## In5AlP6 (P3m1), on the lattice of In5AlAs6
LDA results
remark: doubtful: the gap is so narrow that the bands may be crossed or inverted
calculated electronic band gap: 0.09 eV

## W (P6/mmm)
AM05+SOC results
calculated electronic band gap: 0.00 eV
lab value: W (Im-3m): band gap = 0 eV (a metal, no gap)

## rock-salt cadmium oxide, -1.2% biaxial strain in the (001) plane
PBEsol results
calculated electronic band gap: 0.00 eV
lab value: unstrained CdO (Fm-3m): optical gap = 2.1 eV (mostly optical data, may exceed electronic gap)

## Co2AlGe (P4/mmm)
GAM results
calculated electronic band gap: 0.00 eV